Relaxed structures from a DFT study of Er on Cd's site in CdTe (F-43m)

They can include metastable forms and reference structures, such as a clean host or a free molecule. Learned potentials proposed many of the starting structures, and made any amorphous part.

A periodic cell (Cd26ErTe27, charge +1), relaxed in r2SCAN+rVV10:
54
Lattice="9.7754 0 -9.7754 0 9.7754 -9.7754 9.7754 9.7754 0" pbc="T T T"
Te 11.422 11.433 -17.906
Te 14.661 14.655 -17.905
Te 17.844 17.855 -17.842
Te 14.667 11.424 -14.664
Te 11.423 14.648 -14.675
Te 17.908 14.654 -14.658
Te 14.662 17.909 -14.662
Te 11.407 8.152 -14.649
Te 8.151 11.4 -14.649
Cd 6.527 6.533 -13.023
Cd 9.777 9.783 -13.017
Cd 13.023 13.028 -13.019
Te 11.489 17.857 -11.478
Te 11.399 4.903 -11.402
Te 8.142 8.148 -11.406
Te 14.652 8.149 -11.403
Te 4.9 11.408 -11.393
Te 11.4 11.401 -11.399
Te 17.891 11.447 -11.434
Te 8.153 14.654 -11.4
Te 14.662 14.657 -11.419
Cd 9.773 6.546 -9.776
Cd 6.527 9.782 -9.773
Cd 13.02 9.782 -9.772
Cd 9.776 13.032 -9.771
Er 9.765 19.477 -9.786
Cd 6.48 3.304 -9.741
Cd 3.309 6.486 -9.73
Te 8.146 4.9 -8.153
Te 14.649 11.401 -8.153
Te 11.402 8.145 -8.147
Te 4.9 8.151 -8.139
Te 8.152 11.396 -8.149
Te 11.398 14.656 -8.148
Cd 6.469 0.054 -6.468
Cd 3.259 3.27 -6.516
Cd 9.734 3.299 -6.489
Cd 0.038 6.486 -6.462
Cd 6.516 6.518 -6.507
Cd 13.027 6.538 -6.527
Cd 3.289 9.765 -6.483
Cd 9.774 9.777 -6.524
Cd 6.536 13.03 -6.531
Te 4.888 4.878 -4.888
Te 8.151 8.141 -4.891
Te 11.399 11.399 -4.902
Cd 3.312 0.061 -3.302
Cd 0.042 3.302 -3.292
Cd 6.518 3.269 -3.256
Cd 3.268 6.517 -3.263
Cd 9.756 6.474 -3.303
Cd 6.485 9.754 -3.291
Cd 3.285 3.308 -0.03
Cd 6.472 6.483 -0.035

A periodic cell (Cd26ErTe27, charge -1), relaxed in r2SCAN+rVV10:
54
Lattice="9.7754 0 -9.7754 0 9.7754 -9.7754 9.7754 9.7754 0" pbc="T T T"
Cd 13.098 13.116 -19.401
Te 14.813 14.827 -18.09
Te 11.344 11.333 -18.007
Te 17.652 17.708 -17.725
Cd 16.137 13.114 -16.367
Cd 13.122 16.205 -16.391
Cd 13.003 9.803 -16.293
Cd 9.768 12.991 -16.319
Cd 9.742 6.512 -16.213
Cd 6.479 9.789 -16.189
Te 11.452 14.6 -14.755
Te 11.397 8.142 -14.653
Te 14.684 11.359 -14.67
Te 17.871 14.598 -14.654
Te 8.15 11.395 -14.642
Te 14.59 17.904 -14.635
Cd 13.027 12.985 -13.076
Cd 9.776 16.134 -13.082
Cd 16.274 16.29 -13.056
Cd 9.76 3.292 -13.009
Cd 12.997 6.507 -13.007
Cd 3.256 9.791 -12.999
Cd 9.767 9.762 -13.005
Cd 16.201 9.683 -12.924
Te 11.448 17.802 -11.466
Te 11.399 4.845 -11.358
Te 8.12 8.119 -11.397
Te 4.842 11.404 -11.353
Te 11.402 11.389 -11.396
Te 17.83 11.479 -11.397
Te 8.15 14.526 -11.432
Te 14.632 14.63 -11.425
Te 14.55 8.05 -11.295
Cd 9.78 6.52 -9.769
Cd 6.512 9.784 -9.767
Cd 9.763 12.992 -9.755
Er 9.515 19.271 -9.786
Cd 6.437 3.3 -9.709
Cd 3.283 6.468 -9.74
Cd 12.976 9.761 -9.741
Te 8.131 4.883 -8.128
Te 4.873 8.134 -8.13
Te 11.374 8.122 -8.096
Te 8.101 11.408 -8.11
Te 14.621 11.378 -8.104
Te 11.361 14.653 -8.124
Cd 6.51 6.525 -6.478
Cd 9.723 9.766 -6.506
Cd 12.987 13.03 -6.494
Te 4.855 4.867 -4.875
Te 11.36 11.38 -4.855
Te 8.146 8.117 -4.849
Cd 6.472 3.22 -3.252
Cd 7.632 7.561 -1.223

A periodic cell (Cd26ErTe27, atomic moments summing to 0.5 μB), relaxed in r2SCAN+rVV10:
54
Lattice="9.7754 0 -9.7754 0 9.7754 -9.7754 9.7754 9.7754 0" pbc="T T T"
Cd 13.087 13.102 -19.417
Te 14.822 14.836 -18.133
Te 11.309 11.322 -18.044
Te 17.807 17.836 -17.597
Cd 16.158 13.132 -16.404
Cd 13.132 16.206 -16.413
Cd 12.963 9.785 -16.317
Te 11.467 14.578 -14.79
Te 14.617 11.425 -14.744
Te 11.411 8.139 -14.619
Te 8.146 11.405 -14.612
Te 17.861 14.586 -14.648
Te 14.585 17.885 -14.636
Cd 9.829 16.168 -13.17
Cd 16.176 9.787 -13.078
Cd 9.775 3.288 -13.017
Cd 9.753 9.751 -12.992
Cd 12.999 12.99 -13.038
Cd 16.274 16.287 -13.048
Te 8.232 14.574 -11.487
Te 11.464 17.786 -11.491
Te 11.402 4.85 -11.361
Te 8.113 8.109 -11.392
Te 14.584 8.165 -11.413
Te 4.854 11.407 -11.353
Te 11.393 11.373 -11.38
Te 17.821 11.439 -11.432
Te 14.64 14.623 -11.426
Cd 9.781 6.524 -9.771
Cd 6.517 9.78 -9.77
Cd 6.463 3.301 -9.721
Cd 3.308 6.471 -9.738
Cd 12.987 9.758 -9.719
Cd 9.76 12.991 -9.739
Te 8.138 4.886 -8.132
Te 4.875 8.145 -8.131
Te 11.379 8.117 -8.097
Te 8.104 11.403 -8.113
Te 14.629 11.394 -8.121
Te 11.384 14.646 -8.139
Cd 9.747 3.196 -6.551
Cd 6.511 6.531 -6.493
Cd 9.723 9.764 -6.501
Cd 12.989 13.021 -6.494
Cd 6.403 0.077 -6.364
Cd 0.046 6.421 -6.378
Te 4.868 4.865 -4.895
Te 11.362 11.382 -4.866
Te 8.131 8.129 -4.842
Cd 3.269 0.04 -3.244
Cd 6.46 3.248 -3.236
Cd 3.245 6.467 -3.238
Cd 7.296 7.247 -0.705
Er 9.543 9.486 -0.072

A periodic cell (Cd63ErTe64, charge +1), relaxed in r2SCAN+rVV10:
128
Lattice="-13.0339 0 13.0339 0 13.0339 13.0339 -13.0339 13.0339 0" pbc="T T T"
Cd -3.302 3.306 0.036
Cd -6.511 6.517 0.011
Cd -9.722 9.728 0.037
Cd -3.312 0.043 3.312
Cd -6.529 3.271 3.264
Cd -0.038 3.305 3.3
Cd -9.77 6.514 3.265
Cd -3.267 6.528 3.269
Cd -13.001 9.728 3.314
Cd -6.51 9.773 3.271
Cd -9.734 13.007 3.301
Te -4.888 4.886 4.888
Te -8.145 8.145 4.891
Te -11.405 11.409 4.901
Te -14.663 14.665 4.902
Cd -6.516 0.017 6.518
Cd -9.769 3.27 6.505
Cd -3.264 3.271 6.529
Cd -13.024 6.517 6.523
Cd -6.515 6.517 6.519
Cd -0.007 6.515 6.512
Cd -16.292 9.78 6.53
Cd -9.766 9.773 6.525
Cd -3.263 9.77 6.514
Cd -13.034 13.036 6.54
Cd -6.518 13.029 6.517
Cd -9.778 16.292 6.527
Te -8.145 4.886 8.146
Te -4.886 8.144 8.149
Te -11.405 8.152 8.148
Te -14.665 11.406 8.153
Te -8.146 11.41 8.15
Te -17.918 14.665 8.151
Te -11.404 14.665 8.153
Te -14.658 17.924 8.151
Cd -9.719 0.046 9.723
Cd -12.996 3.307 9.732
Cd -0.026 9.725 9.724
Cd -3.301 13.004 9.732
Cd -6.505 3.272 9.771
Cd -16.291 6.529 9.777
Cd -9.765 6.529 9.767
Cd -3.26 6.514 9.772
Cd -19.54 9.78 9.778
Cd -13.031 9.781 9.778
Cd -6.522 9.771 9.769
Cd -16.289 13.039 9.781
Cd -9.779 13.031 9.78
Cd -13.036 16.291 9.781
Cd -6.526 16.291 9.778
Cd -9.773 19.54 9.778
Te -11.406 4.908 11.406
Te -14.666 8.155 11.403
Te -8.146 8.151 11.408
Te -17.915 11.405 11.406
Te -11.408 11.407 11.407
Te -4.899 11.409 11.407
Te -21.164 14.667 11.408
Te -14.661 14.663 11.408
Te -8.153 14.666 11.405
Te -17.916 17.925 11.409
Te -11.403 17.918 11.405
Te -14.658 21.174 11.408
Cd -9.734 3.308 12.998
Cd -13.035 6.546 13.034
Cd -6.521 6.516 13.025
Cd -3.31 9.727 13.002
Cd -16.291 9.779 13.039
Cd -9.779 9.781 13.03
Cd -19.529 13.036 13.036
Cd -13.034 13.035 13.035
Cd -6.54 13.036 13.034
Cd -16.288 16.292 13.032
Cd -9.78 16.291 13.038
Cd -13.033 19.533 13.036
Er -13.037 26.041 13.03
Te -14.662 4.905 14.661
Te -17.921 8.151 14.666
Te -11.403 8.154 14.665
Te -21.167 11.408 14.664
Te -14.66 11.405 14.662
Te -8.153 11.405 14.663
Te -24.398 14.708 14.703
Te -17.915 14.666 14.666
Te -11.406 14.661 14.662
Te -4.902 14.665 14.661
Te -21.174 17.929 14.673
Te -14.663 17.918 14.665
Te -8.151 17.924 14.659
Te -17.935 21.166 14.675
Te -11.407 21.173 14.663
Te -14.721 24.385 14.723
Cd -9.778 6.529 16.29
Cd -13.036 9.78 16.29
Cd -6.527 9.78 16.29
Cd -16.289 13.03 16.29
Cd -9.779 13.038 16.289
Cd -19.54 16.293 16.291
Cd -13.031 16.29 16.29
Cd -16.289 19.542 16.292
Te -14.66 8.15 17.921
Te -17.918 11.408 17.925
Te -11.402 11.403 17.916
Te -21.172 14.674 17.929
Te -14.663 14.663 17.915
Te -8.149 14.663 17.918
Te -24.429 17.928 17.925
Te -17.92 17.921 17.925
Te -11.41 17.924 17.919
Te -21.176 21.176 17.922
Te -14.675 21.168 17.938
Te -17.934 24.431 17.934
Cd -9.773 9.779 19.539
Cd -13.033 13.034 19.53
Cd -16.288 16.29 19.542
Cd -19.55 19.549 19.55
Te -14.658 11.406 21.171
Te -17.93 14.674 21.172
Te -11.406 14.665 21.166
Te -21.176 17.921 21.178
Te -14.673 17.93 21.174
Te -24.423 21.165 21.165
Te -17.925 21.177 21.179
Te -21.167 24.431 21.169
Te -14.706 14.711 24.395
Te -17.928 17.93 24.428
Te -21.165 21.168 24.43
Te -24.376 24.386 24.381

A periodic cell (Cd26ErTe27, charge +1), relaxed in HSE06:
54
Lattice="9.7754 0 -9.7754 0 9.7754 -9.7754 9.7754 9.7754 0" pbc="T T T"
Te 11.422 11.433 -17.906
Te 14.661 14.655 -17.905
Te 17.844 17.855 -17.842
Te 14.667 11.424 -14.664
Te 11.423 14.648 -14.675
Te 17.908 14.654 -14.658
Te 14.662 17.909 -14.662
Te 11.407 8.152 -14.649
Te 8.151 11.4 -14.649
Cd 6.527 6.533 -13.023
Cd 9.777 9.783 -13.017
Cd 13.023 13.028 -13.019
Te 11.489 17.857 -11.478
Te 11.399 4.903 -11.402
Te 8.142 8.148 -11.406
Te 14.652 8.149 -11.403
Te 4.9 11.408 -11.393
Te 11.4 11.401 -11.399
Te 17.891 11.447 -11.434
Te 8.153 14.654 -11.4
Te 14.662 14.657 -11.419
Cd 9.773 6.546 -9.776
Cd 6.527 9.782 -9.773
Cd 13.02 9.782 -9.772
Cd 9.776 13.032 -9.771
Er 9.765 19.477 -9.786
Cd 6.48 3.304 -9.741
Cd 3.309 6.486 -9.73
Te 8.146 4.9 -8.153
Te 14.649 11.401 -8.153
Te 11.402 8.145 -8.147
Te 4.9 8.151 -8.139
Te 8.152 11.396 -8.149
Te 11.398 14.656 -8.148
Cd 6.469 0.054 -6.468
Cd 3.259 3.27 -6.516
Cd 9.734 3.299 -6.489
Cd 0.038 6.486 -6.462
Cd 6.516 6.518 -6.507
Cd 13.027 6.538 -6.527
Cd 3.289 9.765 -6.483
Cd 9.774 9.777 -6.524
Cd 6.536 13.03 -6.531
Te 4.888 4.878 -4.888
Te 8.151 8.141 -4.891
Te 11.399 11.399 -4.902
Cd 3.312 0.061 -3.302
Cd 0.042 3.302 -3.292
Cd 6.518 3.269 -3.256
Cd 3.268 6.517 -3.263
Cd 9.756 6.474 -3.303
Cd 6.485 9.754 -3.291
Cd 3.285 3.308 -0.03
Cd 6.472 6.483 -0.035

A periodic cell (Cd26ErTe27, net moment 1 μB), relaxed in HSE06:
54
Lattice="9.7754 0 -9.7754 0 9.7754 -9.7754 9.7754 9.7754 0" pbc="T T T"
Te 11.422 11.433 -17.906
Te 14.661 14.655 -17.905
Te 17.844 17.855 -17.842
Te 14.667 11.424 -14.664
Te 11.423 14.648 -14.675
Te 17.908 14.654 -14.658
Te 14.662 17.909 -14.662
Te 11.407 8.152 -14.649
Te 8.151 11.4 -14.649
Cd 6.527 6.533 -13.023
Cd 9.777 9.783 -13.017
Cd 13.023 13.028 -13.019
Te 11.489 17.857 -11.478
Te 11.399 4.903 -11.402
Te 8.142 8.148 -11.406
Te 14.652 8.149 -11.403
Te 4.9 11.408 -11.393
Te 11.4 11.401 -11.399
Te 17.891 11.447 -11.434
Te 8.153 14.654 -11.4
Te 14.662 14.657 -11.419
Cd 9.773 6.546 -9.776
Cd 6.527 9.782 -9.773
Cd 13.02 9.782 -9.772
Cd 9.776 13.032 -9.771
Er 9.765 19.477 -9.786
Cd 6.48 3.304 -9.741
Cd 3.309 6.486 -9.73
Te 8.146 4.9 -8.153
Te 14.649 11.401 -8.153
Te 11.402 8.145 -8.147
Te 4.9 8.151 -8.139
Te 8.152 11.396 -8.149
Te 11.398 14.656 -8.148
Cd 6.469 0.054 -6.468
Cd 3.259 3.27 -6.516
Cd 9.734 3.299 -6.489
Cd 0.038 6.486 -6.462
Cd 6.516 6.518 -6.507
Cd 13.027 6.538 -6.527
Cd 3.289 9.765 -6.483
Cd 9.774 9.777 -6.524
Cd 6.536 13.03 -6.531
Te 4.888 4.878 -4.888
Te 8.151 8.141 -4.891
Te 11.399 11.399 -4.902
Cd 3.312 0.061 -3.302
Cd 0.042 3.302 -3.292
Cd 6.518 3.269 -3.256
Cd 3.268 6.517 -3.263
Cd 9.756 6.474 -3.303
Cd 6.485 9.754 -3.291
Cd 3.285 3.308 -0.03
Cd 6.472 6.483 -0.035

A periodic cell (Cd26ErTe27, charge -1), relaxed in HSE06 with forces of up to 0.13 eV/Å left:
54
Lattice="9.7754 0 -9.7754 0 9.7754 -9.7754 9.7754 9.7754 0" pbc="T T T"
Cd 13.098 13.118 -19.41
Te 14.814 14.816 -18.09
Te 11.36 11.341 -17.987
Te 17.652 17.71 -17.69
Cd 16.141 13.112 -16.367
Cd 13.126 16.206 -16.397
Cd 13.008 9.793 -16.285
Cd 9.764 12.992 -16.315
Cd 9.742 6.506 -16.207
Cd 6.469 9.791 -16.182
Te 11.46 14.593 -14.757
Te 11.396 8.137 -14.651
Te 14.68 11.359 -14.67
Te 17.868 14.601 -14.651
Te 8.146 11.395 -14.641
Te 14.593 17.896 -14.631
Cd 13.027 12.981 -13.066
Cd 9.781 16.132 -13.089
Cd 9.766 3.301 -13.019
Cd 12.996 6.505 -13.012
Cd 3.265 9.796 -13.009
Cd 9.767 9.763 -13.01
Cd 16.276 16.29 -13.05
Cd 16.207 9.686 -12.923
Te 8.158 14.503 -11.452
Te 11.479 17.789 -11.488
Te 11.396 4.848 -11.363
Te 8.122 8.122 -11.395
Te 4.844 11.403 -11.357
Te 11.398 11.384 -11.39
Te 17.813 11.518 -11.418
Te 14.631 14.634 -11.422
Te 14.531 8.061 -11.317
Cd 9.778 6.519 -9.767
Cd 6.51 9.784 -9.765
Cd 9.763 12.999 -9.75
Cd 6.431 3.309 -9.703
Cd 3.285 6.468 -9.737
Cd 12.985 9.761 -9.739
Te 8.128 4.885 -8.123
Te 4.875 8.13 -8.129
Te 11.37 8.125 -8.097
Te 8.105 11.402 -8.11
Te 14.621 11.386 -8.099
Te 11.366 14.657 -8.119
Cd 6.507 6.525 -6.479
Cd 9.725 9.767 -6.502
Cd 12.987 13.032 -6.49
Te 4.854 4.869 -4.88
Te 8.142 8.115 -4.86
Te 11.363 11.384 -4.857
Cd 6.466 3.22 -3.258
Cd 7.606 7.524 -1.19
Er 9.506 9.498 -0.03

A periodic cell (Cd26ErTe27, net moment 1 μB), relaxed in HSE06 with forces of up to 0.10 eV/Å left:
54
Lattice="9.7754 0 -9.7754 0 9.7754 -9.7754 9.7754 9.7754 0" pbc="T T T"
Cd 13.093 13.109 -19.43
Te 14.824 14.832 -18.137
Te 11.33 11.336 -18.022
Te 17.799 17.825 -17.581
Cd 16.162 13.134 -16.409
Cd 13.135 16.205 -16.419
Cd 12.972 9.775 -16.312
Te 11.468 14.581 -14.79
Te 14.615 11.427 -14.749
Te 11.412 8.132 -14.62
Te 8.141 11.408 -14.611
Te 17.862 14.586 -14.644
Te 14.584 17.88 -14.633
Cd 9.821 16.16 -13.168
Cd 16.17 9.788 -13.085
Cd 9.777 3.287 -13.019
Cd 9.756 9.753 -12.997
Cd 13 12.992 -13.041
Cd 16.277 16.289 -13.044
Te 8.22 14.57 -11.48
Te 11.479 17.774 -11.502
Te 11.4 4.853 -11.368
Te 8.117 8.114 -11.391
Te 14.584 8.164 -11.419
Te 4.856 11.405 -11.36
Te 11.393 11.374 -11.38
Te 17.805 11.457 -11.447
Te 14.638 14.624 -11.426
Cd 9.779 6.522 -9.769
Cd 6.515 9.78 -9.77
Cd 6.457 3.305 -9.72
Cd 3.309 6.465 -9.737
Cd 12.992 9.76 -9.721
Cd 9.763 12.996 -9.739
Te 8.132 4.886 -8.131
Te 4.875 8.137 -8.133
Te 11.378 8.121 -8.102
Te 8.11 11.399 -8.118
Te 14.63 11.396 -8.117
Te 11.384 14.648 -8.134
Cd 9.744 3.204 -6.545
Cd 6.51 6.529 -6.492
Cd 9.728 9.765 -6.499
Cd 12.992 13.025 -6.493
Cd 6.399 0.075 -6.357
Cd 0.045 6.417 -6.372
Te 4.868 4.866 -4.891
Te 11.367 11.385 -4.866
Te 8.128 8.127 -4.844
Cd 3.271 0.039 -3.247
Cd 6.46 3.252 -3.235
Cd 3.248 6.469 -3.237
Cd 7.274 7.227 -0.686
Er 9.543 9.493 -0.081

A periodic cell (Cd26ErTe27, charge +1), relaxed in DD-RSH-CAM:
54
Lattice="9.7754 0 -9.7754 0 9.7754 -9.7754 9.7754 9.7754 0" pbc="T T T"
Te 11.422 11.433 -17.906
Te 14.661 14.655 -17.905
Te 17.844 17.855 -17.842
Te 14.667 11.424 -14.664
Te 11.423 14.648 -14.675
Te 17.908 14.654 -14.658
Te 14.662 17.909 -14.662
Te 11.407 8.152 -14.649
Te 8.151 11.4 -14.649
Cd 6.527 6.533 -13.023
Cd 9.777 9.783 -13.017
Cd 13.023 13.028 -13.019
Te 11.489 17.857 -11.478
Te 11.399 4.903 -11.402
Te 8.142 8.148 -11.406
Te 14.652 8.149 -11.403
Te 4.9 11.408 -11.393
Te 11.4 11.401 -11.399
Te 17.891 11.447 -11.434
Te 8.153 14.654 -11.4
Te 14.662 14.657 -11.419
Cd 9.773 6.546 -9.776
Cd 6.527 9.782 -9.773
Cd 13.02 9.782 -9.772
Cd 9.776 13.032 -9.771
Er 9.765 19.477 -9.786
Cd 6.48 3.304 -9.741
Cd 3.309 6.486 -9.73
Te 8.146 4.9 -8.153
Te 14.649 11.401 -8.153
Te 11.402 8.145 -8.147
Te 4.9 8.151 -8.139
Te 8.152 11.396 -8.149
Te 11.398 14.656 -8.148
Cd 6.469 0.054 -6.468
Cd 3.259 3.27 -6.516
Cd 9.734 3.299 -6.489
Cd 0.038 6.486 -6.462
Cd 6.516 6.518 -6.507
Cd 13.027 6.538 -6.527
Cd 3.289 9.765 -6.483
Cd 9.774 9.777 -6.524
Cd 6.536 13.03 -6.531
Te 4.888 4.878 -4.888
Te 8.151 8.141 -4.891
Te 11.399 11.399 -4.902
Cd 3.312 0.061 -3.302
Cd 0.042 3.302 -3.292
Cd 6.518 3.269 -3.256
Cd 3.268 6.517 -3.263
Cd 9.756 6.474 -3.303
Cd 6.485 9.754 -3.291
Cd 3.285 3.308 -0.03
Cd 6.472 6.483 -0.035

A periodic cell (Cd26ErTe27, charge -1), relaxed in DD-RSH-CAM with forces of up to 0.14 eV/Å left:
54
Lattice="9.7754 0 -9.7754 0 9.7754 -9.7754 9.7754 9.7754 0" pbc="T T T"
Cd 13.105 13.125 -19.405
Te 14.836 14.837 -18.112
Te 11.364 11.343 -17.99
Te 17.641 17.7 -17.7
Cd 16.136 13.118 -16.373
Cd 13.133 16.203 -16.404
Cd 13.009 9.794 -16.286
Cd 9.765 12.992 -16.317
Cd 9.738 6.506 -16.209
Cd 6.47 9.788 -16.184
Te 11.463 14.595 -14.76
Te 11.397 8.137 -14.653
Te 14.685 11.36 -14.671
Te 17.867 14.599 -14.653
Te 8.147 11.396 -14.642
Te 14.59 17.895 -14.632
Cd 13.027 12.98 -13.067
Cd 9.78 16.127 -13.086
Cd 16.276 16.29 -13.052
Cd 9.766 3.3 -13.018
Cd 12.995 6.503 -13.011
Cd 3.265 9.797 -13.007
Cd 9.767 9.763 -13.01
Cd 16.203 9.685 -12.918
Te 11.478 17.791 -11.485
Te 11.398 4.846 -11.361
Te 8.121 8.122 -11.395
Te 4.841 11.405 -11.353
Te 11.399 11.385 -11.389
Te 17.813 11.52 -11.416
Te 8.151 14.497 -11.444
Te 14.631 14.634 -11.424
Te 14.526 8.052 -11.307
Cd 9.779 6.519 -9.767
Cd 6.51 9.785 -9.765
Cd 6.431 3.31 -9.703
Cd 3.286 6.468 -9.737
Cd 12.984 9.761 -9.736
Cd 9.764 12.997 -9.746
Te 8.129 4.887 -8.123
Te 4.875 8.132 -8.129
Te 11.37 8.124 -8.094
Te 8.103 11.404 -8.107
Te 14.623 11.386 -8.099
Te 11.366 14.66 -8.118
Cd 6.508 6.526 -6.479
Cd 9.724 9.767 -6.502
Cd 12.986 13.032 -6.491
Te 4.854 4.87 -4.881
Te 8.142 8.117 -4.856
Te 11.363 11.385 -4.857
Cd 6.462 3.218 -3.259
Cd 7.594 7.51 -1.189
Er 9.513 9.507 -0.022

A periodic cell (Cd26ErTe27, net moment 1 μB), relaxed in DD-RSH-CAM:
54
Lattice="9.7754 0 -9.7754 0 9.7754 -9.7754 9.7754 9.7754 0" pbc="T T T"
Te 11.422 11.433 -17.906
Te 14.661 14.655 -17.905
Te 17.844 17.855 -17.842
Te 14.667 11.424 -14.664
Te 11.423 14.648 -14.675
Te 17.908 14.654 -14.658
Te 14.662 17.909 -14.662
Te 11.407 8.152 -14.649
Te 8.151 11.4 -14.649
Cd 6.527 6.533 -13.023
Cd 9.777 9.783 -13.017
Cd 13.023 13.028 -13.019
Te 11.489 17.857 -11.478
Te 11.399 4.903 -11.402
Te 8.142 8.148 -11.406
Te 14.652 8.149 -11.403
Te 4.9 11.408 -11.393
Te 11.4 11.401 -11.399
Te 17.891 11.447 -11.434
Te 8.153 14.654 -11.4
Te 14.662 14.657 -11.419
Cd 9.773 6.546 -9.776
Cd 6.527 9.782 -9.773
Cd 13.02 9.782 -9.772
Cd 9.776 13.032 -9.771
Er 9.765 19.477 -9.786
Cd 6.48 3.304 -9.741
Cd 3.309 6.486 -9.73
Te 8.146 4.9 -8.153
Te 14.649 11.401 -8.153
Te 11.402 8.145 -8.147
Te 4.9 8.151 -8.139
Te 8.152 11.396 -8.149
Te 11.398 14.656 -8.148
Cd 6.469 0.054 -6.468
Cd 3.259 3.27 -6.516
Cd 9.734 3.299 -6.489
Cd 0.038 6.486 -6.462
Cd 6.516 6.518 -6.507
Cd 13.027 6.538 -6.527
Cd 3.289 9.765 -6.483
Cd 9.774 9.777 -6.524
Cd 6.536 13.03 -6.531
Te 4.888 4.878 -4.888
Te 8.151 8.141 -4.891
Te 11.399 11.399 -4.902
Cd 3.312 0.061 -3.302
Cd 0.042 3.302 -3.292
Cd 6.518 3.269 -3.256
Cd 3.268 6.517 -3.263
Cd 9.756 6.474 -3.303
Cd 6.485 9.754 -3.291
Cd 3.285 3.308 -0.03
Cd 6.472 6.483 -0.035

A periodic cell (Cd26ErTe27, net moment 1 μB), relaxed in DD-RSH-CAM with forces of up to 0.13 eV/Å left:
54
Lattice="9.7754 0 -9.7754 0 9.7754 -9.7754 9.7754 9.7754 0" pbc="T T T"
Cd 13.1 13.115 -19.424
Te 14.847 14.855 -18.161
Te 11.331 11.337 -18.027
Te 17.794 17.821 -17.58
Cd 16.158 13.14 -16.416
Cd 13.142 16.202 -16.426
Cd 12.971 9.776 -16.312
Te 14.617 11.429 -14.752
Te 11.472 14.581 -14.794
Te 11.413 8.133 -14.619
Te 8.142 11.409 -14.61
Te 17.859 14.583 -14.644
Te 14.581 17.878 -14.633
Cd 9.821 16.158 -13.166
Cd 16.168 9.788 -13.083
Cd 9.777 3.287 -13.018
Cd 9.756 9.752 -12.996
Cd 13 12.991 -13.041
Cd 16.277 16.289 -13.045
Te 8.219 14.562 -11.478
Te 11.48 17.774 -11.501
Te 11.402 4.851 -11.365
Te 8.117 8.114 -11.391
Te 14.577 8.162 -11.415
Te 4.854 11.407 -11.356
Te 11.392 11.374 -11.379
Te 17.805 11.458 -11.446
Te 14.639 14.624 -11.428
Cd 9.78 6.522 -9.769
Cd 6.515 9.78 -9.769
Cd 6.458 3.306 -9.72
Cd 3.311 6.465 -9.737
Cd 12.99 9.759 -9.718
Cd 9.763 12.994 -9.736
Te 8.133 4.887 -8.131
Te 4.875 8.139 -8.132
Te 11.377 8.12 -8.098
Te 8.107 11.4 -8.114
Te 14.631 11.397 -8.119
Te 11.384 14.65 -8.135
Cd 9.744 3.203 -6.547
Cd 6.511 6.53 -6.492
Cd 9.727 9.764 -6.498
Cd 12.991 13.025 -6.494
Cd 6.397 0.074 -6.356
Cd 0.045 6.415 -6.37
Te 4.869 4.867 -4.894
Te 11.366 11.385 -4.866
Te 8.127 8.128 -4.84
Cd 3.271 0.039 -3.246
Cd 6.457 3.25 -3.235
Cd 3.247 6.466 -3.237
Cd 7.259 7.212 -0.679
Er 9.549 9.498 -0.078
